Cu3AsS4 (P-43m), uniaxially strained by -1% along [110]; GGA-PBEsol (remark: without LO-TO splitting); highest phonon wavenumber at q = 0 (without LO–TO splitting) 333 cm⁻¹
RuCuAl (P4/nmm), with the lattice vectors of FeCuAl; GGA-PBEsol (remark: without LO-TO splitting); highest phonon wavenumber at q = 0 (without LO–TO splitting) 374 cm⁻¹
AgAl3 (Cmcm); r²SCAN (remark: without LO-TO splitting); highest phonon wavenumber at q = 0 (without LO–TO splitting) 312 cm⁻¹
Bi12SnO20 (I23); HISS (remark: without LO-TO splitting); highest phonon wavenumber at q = 0 (without LO–TO splitting) 690 cm⁻¹
Rb2MgSiSe4 (I-42m); MACE-MPA-0 (machine-learned potential) (remark: without LO-TO splitting); highest phonon wavenumber at q = 0 (without LO–TO splitting) 391 cm⁻¹
Sc2BiSe (R-3m), on the lattice of In2BiSe; HSE (remark: without LO-TO splitting); highest phonon wavenumber at q = 0 (without LO–TO splitting) 159 cm⁻¹
Y2Ni2Ga (Immm), +0.75% biaxial strain parallel to (001); r²SCAN (remark: without LO-TO splitting); highest phonon wavenumber at q = 0 (without LO–TO splitting) 195 cm⁻¹
ordered Ba0.8Ca0.2S (I4/mmm); r²SCAN (remark: without LO-TO splitting); highest phonon wavenumber at q = 0 (without LO–TO splitting) 293 cm⁻¹
CsSrSb (P4/nmm); PET-OMat-S+D3(BJ) (machine-learned potential) (remark: without LO-TO splitting); highest phonon wavenumber at q = 0 (without LO–TO splitting) 137 cm⁻¹
lithium aluminum iodide (LiAlI4) (I-4); PET-OMAD-S+D3(BJ) (machine-learned potential) (remark: without LO-TO splitting); highest phonon wavenumber at q = 0 (without LO–TO splitting) 337 cm⁻¹
Cs2TlInCl4 (P2/m); HSE (remark: without LO-TO splitting); highest phonon wavenumber at q = 0 (without LO–TO splitting) 137 cm⁻¹
K3RbGe2As4 (Cm), +2% uniaxial strain along [100]; r²SCAN (remark: without LO-TO splitting); highest phonon wavenumber at q = 0 (without LO–TO splitting) 270 cm⁻¹
RuNiIr (I4mm); SevenNet-0 (machine-learned potential) (remark: without LO-TO splitting); highest phonon wavenumber at q = 0 (without LO–TO splitting) 232 cm⁻¹
PtSeSO8 (Cm); r2SCAN+D3(BJ) (remark: without LO-TO splitting); highest phonon wavenumber at q = 0 (without LO–TO splitting) 1346 cm⁻¹
ordered Ge0.25Si0.75 (P-6m2), with the lattice vectors of SnSi3; GGA-PBEsol (remark: without LO-TO splitting); highest phonon wavenumber at q = 0 (without LO–TO splitting) 434 cm⁻¹; vs observed: Ge0.25Si0.75 (diamond-type random alloy, Fd-3m): highest zone-centre phonon 502 cm⁻¹ (film, 300 K, Raman scattering)
TiRhAg2 (I4/mmm), pressure: 3 GPa; HSE (remark: without LO-TO splitting); highest phonon wavenumber at q = 0 (without LO–TO splitting) 241 cm⁻¹
Ni2PdS4 (Cmmm), pressure: 3 GPa; GGA-PBEsol (remark: without LO-TO splitting); highest phonon wavenumber at q = 0 (without LO–TO splitting) 322 cm⁻¹
Mo2W2Se7S (Cm), -0.5% uniaxial strain along [001]; rVV10 (remark: without LO-TO splitting); highest phonon wavenumber at q = 0 (without LO–TO splitting) 385 cm⁻¹
TiVNi6 (Cmmm); r²SCAN (remark: without LO-TO splitting); highest phonon wavenumber at q = 0 (without LO–TO splitting) 294 cm⁻¹
Hg2SnSiP4 (I-4); GGA-PBEsol (remark: without LO-TO splitting); highest phonon wavenumber at q = 0 (without LO–TO splitting) 447 cm⁻¹
Ba2Zn4Al2SiGe (Amm2), uniaxially strained by -2.25% along [001]; r²SCAN (remark: without LO-TO splitting); highest phonon wavenumber at q = 0 (without LO–TO splitting) 342 cm⁻¹
Ni2PtPd (P4/mmm); EAM (force field) (remark: without LO-TO splitting); highest phonon wavenumber at q = 0 (without LO–TO splitting) 258 cm⁻¹
Ga3Al2PAs4 (R3m), uniaxially strained by -1.6% along [11-20]; r²SCAN (remark: without LO-TO splitting); highest phonon wavenumber at q = 0 (without LO–TO splitting) 388 cm⁻¹
Ta2PtPd (Cmmm); PET-OMat-S (machine-learned potential) (remark: without LO-TO splitting); highest phonon wavenumber at q = 0 (without LO–TO splitting) 194 cm⁻¹
NaCaBN2 (I-4m2); PET-MAD-S 1.6 (machine-learned potential) (remark: without LO-TO splitting); highest phonon wavenumber at q = 0 (without LO–TO splitting) 1628 cm⁻¹
ordered InP0.75As0.25 (R-3m); r²SCAN (remark: without LO-TO splitting); highest phonon wavenumber at q = 0 (without LO–TO splitting) 254 cm⁻¹
hexagonal chromium disilicide, uniaxially strained by +3% along [11-20]; MACE-MPA-0 (machine-learned potential) (remark: without LO-TO splitting); highest phonon wavenumber at q = 0 (without LO–TO splitting) 417 cm⁻¹; vs observed: CrSi2 (P6222): highest zone-centre phonon 456 cm⁻¹ (the highest Raman-active mode, at 295 K, by Raman spectroscopy, on a single crystal)
Ni3In (Pm-3m); r²SCAN (remark: without LO-TO splitting); highest phonon wavenumber at q = 0 (without LO–TO splitting) 257 cm⁻¹
Pt2AgAu (P2/m); EAM (force field) (remark: without LO-TO splitting); highest phonon wavenumber at q = 0 (without LO–TO splitting) 193 cm⁻¹
TiWAlC (P-3m1); HSE (remark: without LO-TO splitting); highest phonon wavenumber at q = 0 (without LO–TO splitting) 702 cm⁻¹
Zr2PtS4Se2 (P3m1); r2SCAN+D3(BJ) (remark: without LO-TO splitting); highest phonon wavenumber at q = 0 (without LO–TO splitting) 347 cm⁻¹
Zr3Ge3N8 (R-3m); r²SCAN (remark: without LO-TO splitting); highest phonon wavenumber at q = 0 (without LO–TO splitting) 845 cm⁻¹